Simulation summary

Formula  Symmetry  System  Method  Mean atomic volume [Å³ per atom]  observed
Ca5B3O9F  Cm  at 6 GPa  r2SCAN meta-GGA  11.9  Ca5B3O9F (Cm) at ambient pressure: volume 12.59 Å³/atom (diffraction)
CdS  R3m  (0001) in-plane biaxial strain of +2.25%  HSE06 hybrid DFT  26.1  unstrained CdS (F-43m): volume 24.81 Å³/atom (diffraction)
TlMgBiBr₆  P312  -  PET-OMat-S (machine-learned potential)  37.4  -
ScHOSe  P2₁/m  -  r2SCAN meta-GGA  14.3  -
NbRuMo₂  F4̄3m  -  r2SCAN meta-GGA  15.7  -
Sc₂BiSbO₈  Cmmm  -  r2SCAN meta-GGA  12.4  -
Cd₂Ni₃Si  R3̄m  -  mBEEF  13.5  -
HgTlAlSeTe₃  P1  -  HSE06 hybrid DFT  33.0  -
ordered CGe₀.₅Si₃.₅  R3m  -  GFN1-xTB (tight binding)  17.6  -
Li₂InAlSe₄  I4̄2m  -  HSE06 hybrid DFT  24.4  -
Na₂PbOTe  P4/mmm  -  SevenNet-0 (machine-learned potential)  22.6  -
Cs2KMoBr4F2  I4/mmm  -  HSE06 hybrid DFT  32.1  -